We ran GFN1-xTB (tight binding) on ordered AlAs0.25P0.75 (P-43m, No. 215) and found that its bulk modulus B is 70 GPa. We ran PBE on iron (Fe) (Fm-3m, No. 225) (remark: doubtful) and found that its bulk modulus B is 291 GPa. In experiments on Fe (Im-3m), the bulk modulus is 170 GPa (isothermal). When HfZrGe2O8 (I-4m2) is calculated with MACE-MPA-0 (machine-learned potential), the bulk modulus B is 194 GPa. We ran MACE-MPA-0 (machine-learned potential) on ordered Mg0.75Cd0.25O (Pm-3m, No. 221) and found that its bulk modulus B is 141 GPa. When ZnSc2O4 (Fd-3m) is calculated with MACE-MPA-0 (machine-learned potential), the bulk modulus B is 158 GPa. We ran PBEsol on wolframite-type gallium tantalate (P2/c, No. 13) and found that its bulk modulus B is 212 GPa. When B2 AuZn is calculated with PBE+D3(BJ), the bulk modulus B is 139 GPa. In experiments on AuZn (Pm-3m), the bulk modulus is 122 GPa (neutron scattering in a pressure cell). When InGa2P2As (P3m1) is calculated with PET-OMat-S (machine-learned potential), the bulk modulus B is 64 GPa. When ordered Ga0.5Al0.5Sb (Cm, No. 8) is calculated with PET-MAD-S 1.6 (machine-learned potential), the bulk modulus B is 51 GPa. When ordered Pd2Ge0.5Si0.5 (P-6, No. 174) is calculated with MACE-MPA-0 (machine-learned potential), the bulk modulus B is 162 GPa. We ran PET-OMat-S (machine-learned potential) on CoRhAl4 (R-3m) and found that its bulk modulus B is 117 GPa. When wurtzite InSb (P63mc) is calculated with PBE, the bulk modulus B is 37 GPa. Experiment gives InSb (zincblende, F-43m) a bulk modulus of 47.4 GPa. When ordered AlP0.875As0.125 (Pmm2, No. 25) is calculated with GFN1-xTB (tight binding), the bulk modulus B is 69 GPa. We ran LDA on In (P63/mmc) (started as P63/mmc) and found that its bulk modulus B is 50 GPa. Experimentally, In (I4/mmm) has a bulk modulus of 41 GPa (298 K). We ran r²SCAN on scandia (Sc2O3) (R-3c, No. 167) and found that its bulk modulus B is 190 GPa. In experiments on Sc2O3 (Ia-3), the bulk modulus is 198 GPa (single crystal, equation of state). When ordered InGa0.5Al0.5O3 (R3, No. 146) is calculated with SevenNet-0+D3(BJ) (machine-learned potential), the bulk modulus B is 181 GPa.